Calculated properties

Calculations on AgH2F4 in P21/c with DFT (r2SCAN) yield a net magnetic moment of 0.0 μB/atom.
Calculations on RaBaCd4As4 in P4/mmm with HSEsol yield a net magnetic moment of 0.0 μB/atom.
With r²SCAN+U+rVV10, we obtain for MnSnF<sub>4</sub> in Fdd2 a net magnetic moment of 0.0 μB/atom.
In experiments on Mn2FeReO6 (P21/c), the saturation moment per atom is 0.5 μB (magnetisation). With r²SCAN+U, we obtain for Mn<sub>2</sub>FeReO<sub>6</sub> in P1 a net magnetic moment of 0.0 μB/atom.
Calculations on Cs<sub>2</sub>Pb<sub>2</sub>(CO<sub>3</sub>)<sub>2</sub>(O<sub>2</sub>) in C2/m with DFT (r2SCAN) yield a net magnetic moment of 0.0 μB/atom.
With DFT-PBE, we obtain for YCoC in P4<sub>2</sub>/mmc a net magnetic moment of 0.0 μB/atom.
With r²SCAN+rVV10, we obtain for RbMn<sub>2</sub>Zn<sub>2</sub>As<sub>3</sub> in Pmna a net magnetic moment of 0.0 μB/atom.
Calculations on SrMg<sub>3</sub>GeN<sub>4</sub> in Cm with DFT (r2SCAN) yield a net magnetic moment of 0.0 μB/atom.
Calculations on SnSiN<sub>2</sub> in Ima2 with DFT (r2SCAN) yield a net magnetic moment of 0.0 μB/atom.
Calculations on MnTcCl<sub>6</sub> in P312 with r²SCAN+U yield a net magnetic moment of 0.0 μB/atom.
Calculations on NaBa<sub>2</sub>Ag<sub>3</sub>S<sub>4</sub> in P-4m2 with DFT (r2SCAN) yield a net magnetic moment of 0.0 μB/atom.
Calculations on KLiBe<sub>2</sub>H<sub>6</sub> in C2 with DFT (r2SCAN) yield a net magnetic moment of 0.0 μB/atom.